DFT results

- Sr3N2 in C2/m, -1.5% uniaxial strain along [100]: GGA-PBEsol hole effective mass (harmonic mean over directions) 1.413 m₀, ΔE vs. the undeformed cell 0.517 meV per atom, uniaxial stress (tension positive) -0.517 GPa
- Rh2O3(II)-type Fe2O3, (100)-plane biaxial strain: -2.25%: r²SCAN net magnetic moment μ 2.0 Bohr magnetons per atom; vs observed: unstrained Fe2O3 (maghemite (γ)): saturation moment per atom 0.486 μB (0 K)
- V2FePt9 in P4/mmm: GGA-PBEsol (remark: without LO-TO splitting) ω_max(Γ) 238 cm⁻¹
- ScPt6Ag in P4/mmm, No. 123, (001)-plane biaxial strain: -0.8%: r²SCAN theoretical bandgap energy 0.0 eV
- Lu3Ni2Cd2Ga4 in Pmmn, No. 59: GGA-PBE atomic volume 19 A^3/atom
- Mn6SSe4Te in P3m1: r²SCAN maximum spin magnetic moment on a single atom 4.484 Bohr magnetons
- AgAlP2SeS5 in P1, No. 1: HSE06+D3 atomic volume 21 A^3/atom
- ScCuSe2 in R-3m, No. 166: HSE D_calc 4.368 g/cm^3, mean nearest-neighbour distance 2.376 Å, lattice parameter along the a axis 3.971 Å, unit-cell parameter c 22.25 Å, d_avg (Se site to first-shell neighbours) 2.265 Å; vs observed: ScCuSe2 (trigonal, P-3): density 5.39 g/cm³ (X-ray)
- Cs2NiIClBr2 in Pm, No. 6: r²SCAN+rVV10 atomic volume 40 A^3/atom
- Co2Ag3Ir3 in Amm2, No. 38, lattice fixed to that of Co2Ag3Cu3: HSE03 density of states within about 0.2 eV of the Fermi energy 0.428 states/eV per atom, spin polarisation of the electronic states near the Fermi level -29.88 %, maximum spin magnetic moment on a single atom 2.310 Bohr magnetons
- WRh2Al in P4/mmm, No. 123: LDA atomic volume 14 A^3/atom
- La3Rh4Sn4 in Immm, No. 71, lattice fixed to that of La3Rh4Ge4: BEEF-vdW density of states within about 0.4 eV of the Fermi energy 0.616 states/eV per atom
- NbPt2 in Immm: vdW-DF2 atomic volume 18 A^3/atom; vs observed: volume 15.60 Å³/atom (diffraction)
- MgSb4O8 in P-1, No. 2: HSE06+BSE reflectance at 589 nm 21.09 %, refractive index at a wavelength of 589 nm 2.699
- La2CuAu3Sn4 in P-4m2, No. 115, (110)-plane biaxial strain: +0.8%: MACE-MPA-0 (machine-learned potential) atomic volume 25 A^3/atom
- YHgPb in P6_3mc, No. 186: GGA-PBEsol density of states within about 0.2 eV of the Fermi energy 0.379 states/eV per atom
- Al7PSb6 in I-4m2, No. 119: GGA-PBEsol (remark: doubtful) ε_s 13
- La2Rh3Al in R-3m: MACE-MPA-0 (machine-learned potential) (remark: without LO-TO splitting) ω_max(Γ) 273 cm⁻¹
- BiCrBr6 in C2, No. 5: r²SCAN+rVV10 ΔH_f -1.2 eV atom⁻¹
- brookite TiO2 in Pbca, No. 61, uniaxial [100] strain of +0.75%: GFN1-xTB (tight binding) atomic volume 10 A^3/atom; vs observed: unstrained TiO2 (Pbca): volume 10.72 Å³/atom (diffraction)
- NbPt3 in Pm-3m, +0.75% uniaxial strain along [001]: LDA density of states within about 0.2 eV of the Fermi energy 1.372 states/eV per atom, mean magnitude of the group velocity on the Fermi surface 2.494 10⁵ m/s
- MgHgTe2 in Pmn2_1, No. 31, uniaxial [010] strain of -0.75%: rSCAN hole effective mass (harmonic mean over directions) 0.424 m₀, ΔE vs. the undeformed cell 0.240 meV per atom, uniaxial stress (tension positive) -0.289 GPa
- Sn3Si4Ge7 in R3m, No. 160, ordered R3m structure with 43% unlike-atom pairs: r²SCAN D_calc 4.760 g/cm^3, mean nearest-neighbour distance 2.448 Å, lattice parameter along the a axis 4.093 Å, unit-cell parameter c 70.46 Å
- IrIn2 in Fddd, No. 70, (001)-plane biaxial strain: -1.5%: GGA-PBEsol density of states within about 0.4 eV of the Fermi energy 0.522 states/eV per atom, ΔE vs. the undeformed cell 6.546 meV per atom, mean in-plane normal stress in the tension-positive convention -3.655 GPa
- TiSnPtSe6 in P3m1, No. 156: HSE12s (remark: doubtful) theoretical minimum direct band gap 0.736 eV
- TaFe in Pm-3m, spins parallel: HSE maximum spin magnetic moment on a single atom 1.991 Bohr magnetons
- MgCuS2 in P3m1, No. 156: LDA wavenumber of the lowest-lying optical phonon at the Brillouin zone centre (negative if imaginary) 59.49 cm⁻¹
- NaIn3Sb2Te2 in P-4m2, No. 115: SCAN+rVV10 (remark: doubtful: the gap is so narrow that the bands may be inverted) electron effective mass 0.05 m₀
- AgGaTe2 in I4/mcm, No. 140: HSE theoretical bandgap energy 0.0 eV; vs observed: AgGaTe2 (chalcopyrite, I-42d): band gap 1.32 eV (300 K)
- Cd3HgSe4 in Pm, No. 6, (100)-plane biaxial strain: -3.6%: Stillinger-Weber (force field) atomic volume 26 A^3/atom
- Ba2AuS2Br in R-3m, No. 166: BEEF-vdW electron effective mass 0.66 m₀
- HfCr4In3 in P4/mmm, No. 123: WC density of states within about 0.2 eV of the Fermi energy 0.686 states/eV per atom, spin polarisation of the electronic states near the Fermi level -51.27 %, maximum spin magnetic moment on a single atom 2.768 Bohr magnetons